We ran r2SCAN+rVV10 on monoclinic Ga2 Se1 Te1 in C2/m, no. 12 and found that its mean atomic volume is 27.7 Å3/atom.
When monoclinic Cs1 O8 P2 Ta1 in C2/m, no. 12 is calculated with DFT-PBEsol, the mean atomic volume is 16.9 Å3/atom.
When orthorhombic Al1 Ga1 S4 Sr1 in I222, no. 23 is calculated with DFT-HSE06, the mean atomic volume is 23.8 Å3/atom.
Experimentally, CuWO4 (P-1) has a volume of 11.02 Å³/atom (diffraction). We ran PET-OMat-S (machine-learned potential) on triclinic copper(II) tungstate (remark: not the ground state) and found that its mean atomic volume is 11.8 Å3/atom.
We ran DFT-PBEsol on In2HfSiO7 in Cm and found that its mean atomic volume is 13.5 Å3/atom.
We ran DFT-r2SCAN on rhombohedral Al2 As1 Ga4 N3 P2 in R3, no. 146 and found that its mean atomic volume is 15.6 Å3/atom.
We ran SevenNet-l3i5 (machine-learned potential) on monoclinic Ca1 Cd1 O5 Sr3 in Cm, no. 8 and found that its mean atomic volume is 16.2 Å3/atom.
We ran PET-OMat-S (machine-learned potential) on orthorhombic Rh2 Y2 Zn1 in Immm, no. 71 and found that its mean atomic volume is 20.1 Å3/atom.
When HgZnS2 in I-42d is calculated with DFT (LDA), the mean atomic volume is 21.3 Å3/atom.
When Pt3S2O2 in P4232 is calculated with DFT-r2SCAN, the mean atomic volume is 16.4 Å3/atom.
When cubic Al1 Sn3 V12 in Fm-3, no. 202 is calculated with HISS, the mean atomic volume is 14.4 Å3/atom.
When trigonal Mn2 Ni1 O8 in P-3, no. 147 is calculated with rVV10, the mean atomic volume is 13.2 Å3/atom.
When monoclinic Cs1 K2 Pd2 Rb1 Te4 in C2, no. 5 is calculated with DFT-r2SCAN, the mean atomic volume is 35.3 Å3/atom.
We ran DFT-PBEsol on rhombohedral Al1 Cu2 Ir1 Sc4 in R-3m, no. 166 and found that its mean atomic volume is 17.1 Å3/atom.
When monoclinic Se3 Sn2 Te1 in Cc, no. 9 is calculated with rev-vdW-DF2, the mean atomic volume is 27.6 Å3/atom.
When triclinic In6 S1 Se3 Te4 in P1, no. 1 is calculated with DFT-r2SCAN, the mean atomic volume is 28.1 Å3/atom.